Simulation summary

We ran GLLB-SC on Hg₃Cd₅S₈ [P3m1] and found that its electron effective mass m* is 0.11 m₀.

Experiment gives Xe (Fm-3m) at ambient pressure an optical gap of 8.36 eV (n=1 exciton in VUV absorption). We ran DSH on Xe [Im-3m] (at 3 GPa) and found that its calculated Eg (direct) is 9.469 eV.

We ran vdW-DF3-opt1 on In₂Ir [Fddd] (+3% (001) biaxial strain) and found that its atomic volume is 20.5 Å^3/atom.

We ran SOGGA on Al₂CrTa₃C₂ [P3m1] (+2% (0001) biaxial strain) and found that its electronic DOS in a window of about ±0.2 eV centered on the Fermi energy is 0.439 states/eV per atom, its E(ε) − E(0) is 11.98 meV per atom and its average in-plane stress (σxx + σyy)/2 (tensile > 0) is 6.758 GPa.

We ran HISS+SOC on BiInAgNi₃ [P6̄m2] and found that its atomic volume is 15.9 Å^3/atom.

When AlPdCaGe [R3m] is calculated with PET-MAD-S 1.6 (machine-learned potential) (remark: without LO-TO splitting), the ω_max(Γ) is 336 1/cm.

We ran HSE12s on CoIr₂W [Amm2] and found that its electronic DOS in a window of about ±0.2 eV centered on the Fermi energy is 0.339 states/eV per atom, its spin polarization near EF is 45.42 % and its largest local magnetic moment (spin contribution) is 2.463 μ_B.

When WO₂ [Pbcn] (in the TiO₂ lattice) is calculated with TASK, the electronic DOS in a window of about ±0.4 eV centered on the Fermi energy is 0.231 states/eV per atom.

When RaSb₂O₆ [P3̄1m] (+3% biaxial strain in (0001), no Poisson relaxation) is calculated with SCAN0, the calculated Eg (direct) is 5.010 eV.

When Sn₃Cu₂AuPd₆ [Pmmm] (-0.75% (010) biaxial strain) is calculated with r²SCAN, the calculated energy band gap is 0.00 eV.

When HfSrBaS₄ [Cmmm] (+1% biaxial strain in (001), no Poisson relaxation) is calculated with BLYP (remark: doubtful), the electron effective mass m* is 0.26 m₀.

When NaTe [Pbam] is calculated with r²SCAN, the atomic volume is 28.7 Å^3/atom.

When α-HgNa (under an applied pressure of 3 GPa) is calculated with optB88-vdW, the electronic DOS in a window of about ±0.4 eV centered on the Fermi energy is 0.373 states/eV per atom.

We ran vdW-DF2 on ZnFeMn₂C [P4/mmm] and found that its electronic DOS in a window of about ±0.2 eV centered on the Fermi energy is 0.761 states/eV per atom, its spin polarization near EF is -66.27 % and its largest local magnetic moment (spin contribution) is 2.402 μ_B.

As measured, Se (P3221) has a smallest direct gap of 1.95 eV (at an unstated temperature). We ran QSGW on Se [C222₁] and found that its calculated Eg (direct) is 2.359 eV.

We ran r²SCAN on Pb₂Si₃C₂Ge₃ [R3m] and found that its formation energy from the elements is 0.50 eV atom⁻¹.

When ReTa₈ [I4/mmm] is calculated with HSE, the formation energy from the elements is -0.15 eV atom⁻¹.

When Te3P4 [R-3m] is calculated with BEEF-vdW (remark: doubtful: it includes the strain energy of another functional's geometry), the formation energy from the elements is 0.29 eV atom⁻¹.

We ran HSE on Rh₂FeTe₄ [P1̄] and found that its electronic DOS in a window of about ±0.4 eV centered on the Fermi energy is 0.254 states/eV per atom and its largest local magnetic moment (spin contribution) is 3.455 μ_B.

When AgMoSr₂O₆ [C2/m] is calculated with LDA, the electronic DOS in a window of about ±0.2 eV centered on the Fermi energy is 0.392 states/eV per atom.

When CrNbHf₄N₆ [Amm2] is calculated with rMS-RPBEl, the electronic DOS in a window of about ±0.4 eV centered on the Fermi energy is 0.321 states/eV per atom, the spin polarization near EF is 14.23 % and the largest local magnetic moment (spin contribution) is 2.985 μ_B.

We ran GGA-PBEsol on V₂MgO₅ [Cmcm] (remark: doubtful: the result may have an error that comes from the set-up or the analysis) and found that its largest local magnetic moment (spin contribution) is 0.673 μ_B.

When ZnPt₄Fe [P4/mmm] (-4.5% biaxial strain in (001), no Poisson relaxation) is calculated with GGA-PBEsol, the net spin moment is 0.54 μ_B/atom.

We ran PET-OMat-S (machine-learned potential) on MnAuHf [I4mm] (in the HfPdMn lattice) and found that its bulk modulus is 75 GPa.

When S [P21/c] is calculated with OFR2, the calculated Eg (direct) is 2.418 eV.

When Hf2MoSiC4 [P3m1] (P3m1 order with 10% unlike pairs) is calculated with PET-MAD-S 1.6 (machine-learned potential), the energy difference ΔE with respect to the P3m1 arrangement having 40% dissimilar-atom pairs is 9.400 meV per atom.

We ran rVV10 on C₁₄H₈S₂ [P2₁/c] (under an applied pressure of 2 GPa) and found that its atomic volume is 9.7 Å^3/atom.

When Pb2GeS4 (α, monoclinic, P21/c) is measured, the band gap is 2.29 eV. When Pb2GeS4 [P21/m] is calculated with HSE, the calculated Eg (direct) is 2.393 eV.

We ran r²SCAN on InPd₅Sc₄ [P4/mmm] and found that its electronic DOS in a window of about ±0.2 eV centered on the Fermi energy is 0.587 states/eV per atom, its modulus of rigidity (Hill average) is 39.60 GPa, its E_VRH is 107.2 GPa, its elastic stiffness constant C11 is 165.6 GPa, its elastic stiffness constant C12 is 101.2 GPa and its elastic stiffness constant C13 is 99.96 GPa.

We ran GLLB-SC on CuPN2 [I-42d] (-0.8% biaxial strain in the (100) plane) and found that its electron effective mass m* is 0.43 m₀.

We ran LAK on AgZrSi₂ [P4/nmm] and found that its electronic DOS in a window of about ±0.2 eV centered on the Fermi energy is 0.404 states/eV per atom.

We ran RPA@PBEsol on Al₂FeV₃C₂ [P3m1] (remark: doubtful: it includes the strain energy of another functional's geometry) and found that its formation energy from the elements is -0.40 eV atom⁻¹.